First-principles data

compound, space group, case, method, remark, result, measured
Fe3Sn, P6_3/mmc, +0.5% equibiaxial strain in (10-10), PBEsol, -, c 4.275 angstrom; density 8.966 g cm⁻³; mean nearest-neighbour (NN) spacing 2.496 angstrom; shortest Fe–X distance (X in the first shell) 2.438 angstrom; longest center-to-vertex distance in the Fe coordination polyhedron 2.933 angstrom; lattice strain Δd/d0 of the (10-10) planes -0.484 %, "unstrained Fe3Sn (D0_19, P63/mmc): a = 5.46, c = 4.36 Å (phase stable 760-900 C)"
Co2AlSn, P4/mmm, "P4/mmm-ordered, unlike-pair fraction 33%", r2SCAN, -, N(E) within ~0.4 eV of EF 0.317 states/eV per atom; spin polarization near the Fermi level 19.78 %; highest spin moment of any atom 0.833 Bohr magnetons, -
NaCl-type NpSe, -, -, LDA (VWN), -, net magnetization 2.04 μB/atom, -
Au3GaTe4, I-42m, -, PET-OMat-S (machine-learned potential), -, ΔHf -0.16 eV/atom, -
MgSn2Bi2, R-3m, -, OFR2, -, calculated E_gap 0.00 eV, -
3R-AgInO2, -, -, GAM, -, volume per atom 15.9 Å^3/atom, volume = 14.63 Å³/atom (diffraction)
IrCo6, R-3m, -, SevenNet-l3i5 (machine-learned potential), -, volume per atom 11.8 Å^3/atom, -
Pd7Cu, I4/mmm, -, GFN1-xTB (tight binding), -, arithmetic mean of the Voigt and Reuss shear moduli 21.85 GPa; Hill-averaged Young's modulus 62.28 GPa; stiffness matrix element C11 154.3 GPa; stiffness matrix element C12 132.0 GPa; stiffness matrix element C13 130.8 GPa; stiffness matrix element C33 156.9 GPa, -
Rh3Cu2Ag2, Amm2, -, PET-OMat-S (machine-learned potential), -, ΔHf 0.14 eV/atom, -
ScNbO4, P-4m2, -, MS2, doubtful: it includes the strain energy of another functional's geometry, ΔHf -3.15 eV/atom, -
C28H24N2O4Te4, P-1, -, HSE06+D3, doubtful, direction-averaged hole mass mh (harmonic mean) 2.131 m_e, -
CoCuAl2, I4/mmm, -, PBEsol, -, N(E) within ~0.2 eV of EF 0.478 states/eV per atom, -
LiIrSe2, P-3m1, at 4 GPa, vdW-DF-cx, -, bulk modulus 92 GPa, -
ordered In0.75Al0.25P, Cmmm, -, r2SCAN, -, N(E) within ~0.2 eV of EF 0.453 states/eV per atom, -
tetragonal BiOBr, P4/nmm, -, vdW-DF-cx, doubtful: it relaxed to a cell whose proportions differ from the given one's by over 8%, volume per atom 20.3 Å^3/atom, volume = 20.64 Å³/atom (diffraction)
RhCo3Ni2, Amm2, -, SevenNet-0 (machine-learned potential), -, bulk modulus 193 GPa, -